First-principles data

HfN in P6₃mc; PBE (remark: doubtful: it includes the strain energy of another functional's geometry); formation enthalpy -1.26 eV/atom [expt.: HfN (NaCl type, Fm-3m): formation enthalpy -369.4 kJ/mol]
CuMgP in Pnma; MACE-MPA-0 (machine-learned potential); formation enthalpy -0.43 eV/atom
TiSnS2Se2 in Pm; PET-MAD-S 1.6 (machine-learned potential) (remark: doubtful: it includes the strain energy of another functional's geometry); formation enthalpy -0.89 eV/atom
Na₄PNI₂ in P3m1; PET-MAD-S 1.6 (machine-learned potential); formation enthalpy -0.85 eV/atom
NbCrLiO₄ in P4₃22; optB88-vdW (remark: doubtful: it includes the strain energy of another functional's geometry); formation enthalpy -2.45 eV/atom
NaLiBr₂ in P4/mmm; PET-OMAD-S (machine-learned potential); formation enthalpy -1.45 eV/atom
AlPrO₂S in P4/mmm; PBE; formation enthalpy -2.33 eV/atom
Mn₂Ta in P6₃/mmc; r2SCAN (remark: doubtful: it includes the strain energy of another functional's geometry); formation enthalpy 0.00 eV/atom [expt.: formation enthalpy -43.51 kJ/mol (C14 Laves, MgZn2-type, high-temperature direct synthesis calorimetry)]
CaTeO₄ in Cmcm; r2SCAN; formation enthalpy -1.79 eV/atom
Ruddlesden-Popper Ba2SnO4 in I4/mmm; PBEsol (remark: doubtful: it includes the strain energy of another functional's geometry); formation enthalpy -2.45 eV/atom
Ir₂PtCoSi₄ in Pm; PET-OMat-S (machine-learned potential); formation enthalpy -0.65 eV/atom
Cu₂HfZr in Pmma; PBE; formation enthalpy -0.13 eV/atom
TlGaAs2 in P4/mmm; PBEsol; formation enthalpy 0.09 eV/atom
AlFeLa₂O₆ in P4/mmm; PBEsol; formation enthalpy -2.92 eV/atom
CdCaPF in P4/nmm; PET-MAD-S 1.6 (machine-learned potential); formation enthalpy -1.95 eV/atom
Sn₂Ag₅Nb in Pmm2; r2SCAN; formation enthalpy 0.15 eV/atom
SnTiO3 in Amm2; PBE; formation enthalpy -2.24 eV/atom
Ni₂PAs in Amm2; PET-OMat-S (machine-learned potential); formation enthalpy -0.34 eV/atom
TaSbO₅ in Pm; rSCAN (remark: doubtful: it includes the strain energy of another functional's geometry); formation enthalpy -2.25 eV/atom
vacancy-ordered double perovskite Rb2SnCl6 in Fm-3m; PBEsol; formation enthalpy -1.57 eV/atom [expt.: formation enthalpy -1529 kJ/mol, or -1.761 eV/atom (single crystal, 298 K)]
TaHfSr₂O₆ in P4/mmm; PBEsol (remark: doubtful: it includes the strain energy of another functional's geometry); formation enthalpy -3.14 eV/atom
TiZrPb₂O₆ in P4/mmm; r2SCAN+rVV10; formation enthalpy -2.64 eV/atom
Sn₃Ge₃N₈ in Pm; LDA (remark: doubtful: it includes the strain energy of another functional's geometry); formation enthalpy -0.17 eV/atom
Fe₂K₂Cs₄O₅ in P4₂/mnm; PBE+U; formation enthalpy -1.40 eV/atom
EuCa9Mg5As10 in Cm; PBE+U; formation enthalpy -1.07 eV/atom
CdIn2Se4 in Aem2; MACE-MPA-0 (machine-learned potential); formation enthalpy -0.58 eV/atom
Ba2TiPbO6 in P4/mmm; PBE; formation enthalpy -2.35 eV/atom
Al₂TeO₆ in P-42₁m; PBE; formation enthalpy -1.89 eV/atom
NbTiN₂ in I4₁/amd; r2SCAN; formation enthalpy -1.57 eV/atom
SiS2 in P21/c; PET-OMat-S+D3(BJ) (machine-learned potential); formation enthalpy -0.76 eV/atom [expt.: SiS2 (Ibam): formation enthalpy -250.6 kJ/mol, or -0.8658 eV/atom (298 K)]
Ga2PAs in P3m1, P3m1 order with 17% unlike pairs; r2SCAN; formation enthalpy -0.48 eV/atom
HgCd₂BeS₄ in Pm; revPBE; formation enthalpy -0.58 eV/atom